Crystal; Space group; Case; Method; Remark; Result; expt.
Zr5TaAu2; P-4m2; -; HSE06; -; cell volume per atom 20.2 Å³ per atom; -
cubic Zr4BN3; Pm-3m; -; optB88-vdW; -; density of electronic states g(E) within roughly 0.2 eV on either side of the Fermi level 0.323 states/eV per atom; -
BiGaSeO6; P312; on the lattice of BiGaTeO6; r²SCAN; -; ε_s 94.5; -
trigonal Ti5S2Se6Te2; P3m1; -1% equibiaxial strain in (0001); LDA; -; calculated band gap 0.00 eV; -
orthorhombic OsOCl2; Immm; -; r2SCAN+D3(BJ); -; E_form -0.86 eV atom⁻¹; -
hexagonal InZr2N; P63/mmc; uniaxially strained by +1.5% along [0001]; HSE06; without LO-TO splitting; maximum zone-center phonon frequency (no LO-TO splitting) 528 cm⁻¹; -
rhombohedral InPd5; R32; -; HSE06; -; calculated band gap 0.00 eV; -
rhombohedral Sn2AsS; R-3m; -; BEEF-vdW; -; density of electronic states g(E) within roughly 0.2 eV on either side of the Fermi level 0.576 states/eV per atom; -
Al3GaPAsSb2; Amm2; -; HSE06; -; E_form -0.39 eV atom⁻¹; -
rock-salt indium nitride; Fm-3m; -2.4% equibiaxial strain in (110); r²SCAN; without LO-TO splitting; maximum zone-center phonon frequency (no LO-TO splitting) 369 cm⁻¹; InN (F-43m): highest zone-centre phonon 457 cm⁻¹ (film, Raman scattering)
Zr3VN4; Pmm2; -; PBEsol; -; "density of electronic states g(E) within roughly 0.2 eV on either side of the Fermi level 0.478 states/eV per atom; arithmetic mean of the Voigt and Reuss shear moduli 140.1 GPa; VRH Young's modulus 358.5 GPa; polycrystalline Poisson's ratio ν (Hill average) 0.280; longitudinal wave velocity of the polycrystalline aggregate 7.972 km/s; shear sound speed (polycrystalline) 4.409 km/s"; -
hexagonal Al6Ti2Y; P6/mmm; -; r²SCAN; -; cell volume per atom 17.5 Å³ per atom; -
trigonal germanium disulfide; P3121; -0.75% equibiaxial strain in (0001); HSE06; without LO-TO splitting; maximum zone-center phonon frequency (no LO-TO splitting) 422 cm⁻¹; -
cubic InIrHfMg; F-43m; -; HSE06; -; "single-crystal elastic constant C44 108.0 GPa; polycrystalline Poisson's ratio ν (Hill average) 0.325"; -
trigonal Ga3InSc2N6; P-3m1; -; PET-OMAD-S+D3(BJ) (machine-learned potential); -; cell volume per atom 10.3 Å³ per atom; -
monoclinic TiZr2Mg3N6; C2/m; -; r²SCAN; -; E_form -1.57 eV atom⁻¹; -
trigonal In3Pd2; P-3m1; -0.8% equibiaxial strain in (0001); PBEsol; "doubtful: the k-mesh, or the interpolation on it, may be too coarse; without LO-TO splitting"; maximum zone-center phonon frequency (no LO-TO splitting) 183 cm⁻¹; -
rhombohedral ReCsCl6; R-3; -; PBEsol; without LO-TO splitting; maximum zone-center phonon frequency (no LO-TO splitting) 373 cm⁻¹; -
monoclinic W3MoO12; Pm; -; HSE06; without LO-TO splitting; maximum zone-center phonon frequency (no LO-TO splitting) 1077 cm⁻¹; -
trigonal Al4CuAg2Ir; P3m1; -; vdW-DF-C09; -; E_form -0.29 eV atom⁻¹; -
trigonal MgCa2O3; P-3m1; -; WC; -; E_form -2.90 eV atom⁻¹; -
anticotunnite lithium oxide; -; +1.2% equibiaxial strain in (001); r2SCAN+D3(BJ)-ATM; -; "lowest Γ-point phonon frequency excluding acoustic modes (imaginary reported as negative) 166.2 cm⁻¹; mean high-frequency relative permittivity 2.866; orientationally averaged refractive index in the long-wavelength limit 1.693"; unstrained Li2O (Fm-3m): electronic permittivity 2.68 (infrared reflectivity), refractive index 1.644 (at 589.3 nm, 293 K)
phi-AgIn2; I4/mcm; at 2 GPa; r²SCAN; -; calculated band gap 0.00 eV; AgIn2 (C16, I4/mcm) at ambient pressure: band gap 0 eV (a metal, no gap)
TiPdAuIn; F-43m; -; HSE06; without LO-TO splitting; maximum zone-center phonon frequency (no LO-TO splitting) 180 cm⁻¹; -
tetragonal ZnIn3Ca; I4mm; -; PBEsol; -; bulk modulus 49 GPa; -
trigonal CoSrO6Cl; P312; -; r²SCAN; doubtful; CBM effective mass 1.22 m0; -
cubic potassium gallium hydride; F-43m; -; PBEsol; -; E_form -0.18 eV atom⁻¹; -
tetragonal AlPt2Mg; I4/mmm; in the MgPt2In lattice; r2SCAN+SOC; -; "density of electronic states g(E) within roughly 0.2 eV on either side of the Fermi level 0.231 states/eV per atom; mean carrier speed at the Fermi energy 10.34 10⁵ m/s"; -
trigonal InLiGeF6; P312; -; PBEsol; without LO-TO splitting; maximum zone-center phonon frequency (no LO-TO splitting) 569 cm⁻¹; -
BaCa2P2; P-3m1; +3% uniaxial strain along [11-20], other dimensions held; rev-vdW-DF2; -; "strain-induced change in total energy 6.123 meV atom⁻¹; uniaxial tensile stress (negative in compression) 2.073 GPa"; -
tetragonal LiPt4Cd3; I4/mmm; -; PET-OMAD-S (machine-learned potential); -; cell volume per atom 15.9 Å³ per atom; -
β1-AlCu3; Fm-3m; uniaxially strained by -1.5% along [111]; PET-OMat-S (machine-learned potential); without LO-TO splitting; maximum zone-center phonon frequency (no LO-TO splitting) 306 cm⁻¹; -